Calculated properties

VMoP2 (P-3m1); DFT (PBEsol); calculated E_gap: 0.00 eV
Fe7Re6 (R-3m); DFT (PBEsol); density of electronic states g(E) within roughly 0.4 eV on either side of the Fermi level: 1.064 states/eV per atom; spin polarization near the Fermi level: -4.56 %; largest local spin magnetic moment μ_spin: 1.175 μ_B
La8As2Te4SeS (C2/m); DFT (PBEsol); lowest zone-center optical phonon frequency (negative if imaginary): 61.09 cm^-1
Au2CuSn4 (R-3m); DFT (PBEsol); density of electronic states g(E) within roughly 0.2 eV on either side of the Fermi level: 0.404 states/eV per atom
Ti3ZnIn2 (P4/mmm); PET-MAD-S 1.6 (machine-learned potential) (remark: without LO-TO splitting); highest-frequency Γ mode without LO–TO splitting: 231 cm^-1
CrPd6In (P4/mmm), +1% [100] uniaxial strain; GAM; density of electronic states g(E) within roughly 0.4 eV on either side of the Fermi level: 0.892 states/eV per atom; largest local spin magnetic moment μ_spin: 3.292 μ_B
Pd3InSn2 (P63/mmc); HSE06 hybrid DFT; density of electronic states g(E) within roughly 0.4 eV on either side of the Fermi level: 0.364 states/eV per atom
Hf2BiAs (R-3m); PET-MAD-S 1.6 (machine-learned potential); elastic tensor component C44: 57.21 GPa; Voigt-Reuss-Hill Poisson ratio ν_VRH: 0.313; longitudinal acoustic velocity (polycrystalline average): 3.623 km/s; isotropic aggregate VS: 1.891 km/s; Debye temperature (elastic): 223.1 K
GeH3Cl (chlorogermane) (Cmc2_1), under an applied pressure of 2 GPa; r2SCAN+D3(BJ) (remark: without LO-TO splitting); highest-frequency Γ mode without LO–TO splitting: 2267 cm^-1
Ti2CuAl2 (R3m), +1% [0001] uniaxial strain; r2SCAN meta-GGA; avg. transverse strain εT: -0.224 %
Mg4ZrAg5 (P4/mmm); r2SCAN meta-GGA; formation energy per atom: -0.17 eV atom⁻¹
Ag2CuSbTe4 (I-4); optB86b-vdW; calculated E_gap: 0.00 eV
Pb4SSe2Te (P2/m), under an applied pressure of 1.5 GPa; HSE06 hybrid DFT; calculated direct band gap: 0.559 eV
MoWN4 (P-6m2); r2SCAN meta-GGA; calculated E_gap: 1.08 eV
Ti2CoAl5 (P4/mmm); DFT-LDA (remark: doubtful); volume: 14.1 Å^3/atom
C2H6N10S2 (P-1); rVV10 (remark: doubtful: two programs disagree under rVV10); electron effective mass m*: 2.92 m₀
LaOs2Zn2C (P4/mmm); r2SCAN meta-GGA; elastic tensor component C33: 245.2 GPa; elastic tensor component C44: 83.53 GPa; Voigt-Reuss-Hill Poisson ratio ν_VRH: 0.260; longitudinal acoustic velocity (polycrystalline average): 5.181 km/s; isotropic aggregate VS: 2.951 km/s; Debye temperature (elastic): 388.2 K
ScAgZnAl (F-43m); DFT (PBEsol); density of electronic states g(E) within roughly 0.2 eV on either side of the Fermi level: 0.305 states/eV per atom; Fermi-surface average of vF: 7.863 10⁵ m/s; VRH shear modulus G: 37.66 GPa; VRH Young's modulus: 100.4 GPa; elastic tensor component C11: 124.1 GPa; elastic tensor component C12: 88.83 GPa
Pt2ZnGe2 (P-3m1); HSE06 hybrid DFT; lowest zone-center optical phonon frequency (negative if imaginary): 62.81 cm^-1
Ta3NbSi2 (Cmcm); DFT (PBEsol); density of electronic states g(E) within roughly 0.4 eV on either side of the Fermi level: 0.616 states/eV per atom
HfW4Si3C8 (P3m1), (0001)-plane biaxial strain: +3%; r2SCAN meta-GGA; strain perpendicular to the (0001) plane: -2.089 %
Ba4AsTe2I (I4/mmm); DFT (PBEsol) (remark: without LO-TO splitting); highest-frequency Γ mode without LO–TO splitting: 148 cm^-1
CsHg (Pm-3m); optB88-vdW; density of electronic states g(E) within roughly 0.2 eV on either side of the Fermi level: 1.222 states/eV per atom; Fermi-surface average of vF: 4.555 10⁵ m/s
MoPt2 (Immm); r2SCAN meta-GGA; volume: 15.1 Å^3/atom; vs observed: volume = 14.77 Å³/atom (diffraction)
V2NiRh (Cmcm); HSE06 hybrid DFT; calculated E_gap: 0.00 eV
VRe8 (I4/mmm); PET-OMat-S (machine-learned potential); lowest zone-center optical phonon frequency (negative if imaginary): -107.6 cm^-1
NbTa4PtAl2 (Pm); HSEsol+SOC; volume: 16.4 Å^3/atom
AgPbSeF (P4/nmm), (001)-plane biaxial strain: +1%; DFT (PBEsol); volume: 19.6 Å^3/atom
Pb2Mg2SSe3 (P4mm), +3% biaxial strain in the (110) plane, other dimensions held; r2SCAN meta-GGA; harmonic mean of the directional hole effective masses: 0.286 m₀; strain-induced change in total energy: 14.40 meV/atom; mean biaxial stress (tension positive): 2.705 GPa
Hf3S5Te (P31m); r2SCAN+D3(BJ); calculated direct band gap: 1.536 eV
A15 Ti3Ir (Pm-3n), +1.5% uniaxial strain along [110]; HSE06 hybrid DFT (remark: doubtful: the cells may differ in a second way, such as a distortion that only some of them made, so their differences needn't come from the stated change); density of electronic states g(E) within roughly 0.2 eV on either side of the Fermi level: 0.675 states/eV per atom
Nb2V6SiGe3 (C2); r2SCAN meta-GGA (remark: doubtful: it includes the strain energy of another functional's geometry); formation energy per atom: -0.29 eV atom⁻¹